Computed values

Q: What does PBEsol give for Na₂HOBr [#11]?
A: The theoretical Eg is 3.4 eV.

Q: What does HSE06 give for Al₃Cu₂Ni₃ [#2]?
A: The theoretical Eg is 0.0 eV.

Task: estimate the LDA result for Mo₂Ti₃Hf₃N₈ [#10].
Answer: theoretical Eg 0.0 eV

Q: What does HSE06 give for the (11-20) surface of TlSbTeO6 [P312] (5.3 Å film)?
A: The theoretical Eg is 3.9 eV.

Task: estimate the PBEsol result for CdN₆ [#5].
Answer: theoretical Eg 2.3 eV

Q: What does HSE03 give for Se₃S [#1]?
A: The theoretical Eg is 1.7 eV.

Task: estimate the HSE06 result for a (001) thin film of Zr₂C (~9 Å thick, outermost Zr replaced by V).
Answer: theoretical Eg 0.0 eV

Task: estimate the LDA result for Ta2Te2Se [C2/m].
Answer: theoretical Eg 0.0 eV

Q: What does LDA give for CrTlO₂Cl₂ [#25]?
A: The theoretical Eg is 0.0 eV.

Task: estimate the rev-vdW-DF2 result for Zr2I5Br [Amm2].
Answer: theoretical Eg 0.0 eV

Q: What does HSE06 give for Ir₂Sr₂Ba₂O₉ [#164]?
A: The theoretical Eg is 0.0 eV.

Task: estimate the HISS+SOC result for a free-standing 2D crystal of Mo₃W₂S₁₀ [#8] (2-layer-thick film).
Answer: theoretical Eg 1.8 eV
When Mo0.6W0.4S2 (alloy, P63/mmc) is measured, the optical gap is 1.83 eV (film, 5.2 nm, A exciton peak in optical transmission).

Task: estimate the GW (G₀W₀@r2SCAN) result for LaBrI2 [P21/m].
Answer: theoretical Eg 4.8 eV

Q: What does LDA give for TlRbCsCl₅ [#44]?
A: The theoretical Eg is 2.2 eV.

Q: What does HISS give for ZrSi₂ [#11]?
A: The theoretical Eg is 0.0 eV.
Measurements on ZrSi2 (phase not stated) find a band gap of 0 eV (metallic, no gap).

Task: estimate the HSE12s result for Pt₃BaAs [#63].
Answer: theoretical Eg 0.0 eV